- BiLiO3 in R-3c, No. 167, under biaxial strain of -2% in the (0001) plane: PBE computed lowest direct bandgap 0.742 eV [experiment: unstrained BiLiO3 (Pccn): optical gap 1.8 eV (diffuse reflectance)]
- V5ZrCN5 in P3m1, No. 156, (0001) biaxial strain, ε∥ = +2%, ε⊥ = 0: GFN1-xTB (tight binding) (remark: doubtful: it relaxed to a cell whose proportions differ from the given one's by over 8%) strain energy per atom 13.30 meV/atom, avg. in-plane stress (+ = tension) 9.141 GPa
- PbSi2 in C2/m, -1.6% biaxial strain in the (001) plane: PET-OMat-S (machine-learned potential) strain energy per atom 4.029 meV/atom, avg. in-plane stress (+ = tension) -1.613 GPa
- Ti2Te3 in P-31c, No. 163: PBEsol mass per unit volume 6.665 g/cm³, mean nearest-neighbour distance 2.740 Å, a 6.637 Å, unit-cell edge length c 12.50 Å, mean distance between the Ti site and its first-shell neighbors 2.795 Å
- Fe3Pt2Ni3 in P4mm: r2SCAN (remark: doubtful: it includes the strain energy of another functional's geometry) heat of formation -0.16 eV per atom
- rhombohedral FeBiO3, at 7.5 GPa: mBJ maximum local spin moment 3.989 μB [experiment: FeBiO3 (R3c) at ambient pressure: ordered moment 3.75 μB (for Fe)]
- Co2MnGe in Fm-3m, No. 225: MACE-MPA-0 (machine-learned potential) heat of formation -0.26 eV per atom [experiment: formation enthalpy -127 kJ/mol (give or take 0.031, at 298 K, by direct synthesis calorimetry)]
- Sn4Ge4SeTe7 in Cm, -1.5% biaxial strain in the (100) plane: PBEsol strain energy per atom 2.886 meV/atom, avg. in-plane stress (+ = tension) -1.077 GPa
- Pd in Fm-3m: PBE elastic constant C44 73.41 GPa, Hill-averaged Poisson ratio 0.366, longitudinal wave speed cL in a polycrystal 4.498 km/s, S-wave velocity of the polycrystalline material 2.067 km/s, Debye temperature (elastic) 278.1 K [experiment: C44 71.7 GPa (single crystal, 300 K, adiabatic), Poisson's ratio 0.375, longitudinal speed of sound 4.68 km/s, transverse speed of sound 1900 m/s (fcc), Debye temperature 275 K (fcc, 298 K, calorimetric)]
- CsCl-type ZnAu, under biaxial strain of +1% in the (001) plane: PBE volume 16.2 Å3/atom [experiment: unstrained ZnAu (Pm-3m): volume 16.23 Å³/atom (diffraction)]
- FeAu2ScO4 in C2/m, No. 12: SevenNet-0 (machine-learned potential) arithmetic mean of the Voigt and Reuss shear moduli 32.16 GPa, Hill-averaged Young's modulus 89.30 GPa, Hill-averaged Poisson ratio 0.389, longitudinal wave speed cL in a polycrystal 4.549 km/s, S-wave velocity of the polycrystalline material 1.943 km/s, Debye temperature (elastic) 273.8 K
- ZnTe in F-43m, No. 216: CHGNet 0.3.0 (machine-learned potential) volume 29.7 Å3/atom [experiment: volume 28.08 Å³/atom (diffraction)]